Computed values

According to PBE, zinc-blende GaSb (F-43m) has a mean atomic volume of 30.0 Å3/atom.

According to PBE, MgZr2TiBi2 (Immm) has a mean atomic volume of 23.1 Å3/atom.

According to GFN1-xTB (tight binding), Al5InP5As (R3) has a mean atomic volume of 22.2 Å3/atom.

When SnCN2H5I3 (Amm2) is measured, the volume is 21.13 Å³/atom (340 K, diffraction). According to PET-MAD-S 1.6 (machine-learned potential), SnCN2H5I3 (Amm2) has a mean atomic volume of 21.4 Å3/atom.

Experiment gives Pt2Sn3 (P63/mmc) a volume of 21.08 Å³/atom (diffraction). At the r2SCAN level, Pt2Sn3 (P63/mmc) shows a mean atomic volume of 21.6 Å3/atom.

When LiNbO3 (R-3) is measured, the volume is 11.26 Å³/atom (diffraction). At the MACE-MPA-0 (machine-learned potential) level, ilmenite-type LiNbO3 (R-3) shows a mean atomic volume of 11.7 Å3/atom.

At the PET-MAD-S 1.6 (machine-learned potential) level, Rb4HCl3 (P4/mmm) shows a mean atomic volume of 34.8 Å3/atom.

According to PBE, SrNi2Ge2 (I4/mmm) has a mean atomic volume of 18.2 Å3/atom.

According to PBEsol, ThGe2 (Cmcm) has a mean atomic volume of 22.8 Å3/atom.

At the PBEsol level, LiAgTaNbTe6 (Cm) shows a mean atomic volume of 24.6 Å3/atom.

At the MACE-MPA-0 (machine-learned potential) level, TiRuO3 (R3c) shows a mean atomic volume of 10.4 Å3/atom.

According to PBE+D3(BJ), bulk Janus 3R-MoSSe has a mean atomic volume of 18.4 Å3/atom.

According to PBE, Hf4TaNb3Re4 (P2/m) has a mean atomic volume of 18.7 Å3/atom.

At the PBE level, AlV2Re (Fm-3m) shows a mean atomic volume of 14.0 Å3/atom.

According to LDA, Ga2PN (P-4m2) has a mean atomic volume of 15.2 Å3/atom.

Experimentally, Nb (Im-3m) has a volume of 17.98 Å³/atom (diffraction). At the vdW-DF-cx level, body-centered cubic Nb shows a mean atomic volume of 17.7 Å3/atom.

As measured, SbTaO4 (Pnna) has a volume of 13.37 Å³/atom (diffraction). At the MACE-MPA-0 (machine-learned potential) level, SbTaO4 (Pnna) shows a mean atomic volume of 14.3 Å3/atom.

According to PET-OMAD-S+D3(BJ) (machine-learned potential), WSeTe (Pnma) has a mean atomic volume of 21.2 Å3/atom.

At the PET-OMat-S+D3(BJ) (machine-learned potential) level, InAlSe3 (R3c) shows a mean atomic volume of 22.7 Å3/atom.

At the PBE+D3(BJ) level, InAlAsSb (Pmm2) shows a mean atomic volume of 28.8 Å3/atom.

At the PW91 level, zinc blende Sn0.5Ge0.5 shows a mean atomic volume of 30.5 Å3/atom.

At the SevenNet-0 (machine-learned potential) level, Ca3Ag3AsP2 (P-6) shows a mean atomic volume of 20.7 Å3/atom.

At the PET-OMAD-S (machine-learned potential) level, Ta3Ga2 (P4/mbm) shows a mean atomic volume of 16.2 Å3/atom.

According to rev-vdW-DF2, CrAlO2Cl2 (Pmm2) has a mean atomic volume of 15.4 Å3/atom.

At the LDA level, GdGa3O6 (R3) shows a mean atomic volume of 10.4 Å3/atom.

As measured, Ag2O (Pn-3m) has a volume of 17.50 Å³/atom (diffraction). At the LDA level, cubic Ag2O (Pn-3m) shows a mean atomic volume of 17.0 Å3/atom.

At the PET-MAD-S 1.6 (machine-learned potential) level, In8SbPAs6 (Cm) shows a mean atomic volume of 28.8 Å3/atom.

According to MACE-MPA-0 (machine-learned potential), AuScO2 (P63/mmc) has a mean atomic volume of 14.2 Å3/atom.

According to rigid-ion Morse (force field), Al4ZrTiO10 (Amm2) has a mean atomic volume of 10.7 Å3/atom.

At the r2SCAN level, ordered In0.75Ga0.25Sb (P-43m) shows a mean atomic volume of 33.5 Å3/atom.

At the PW91 level, HfTiN (Pmn21) shows a mean atomic volume of 14.1 Å3/atom.

Experiment gives Ba3PbO (Pm-3m) a volume of 32.54 Å³/atom (diffraction). According to PBEsol, inverse perovskite Ba3PbO (Pm-3m) has a mean atomic volume of 32.4 Å3/atom.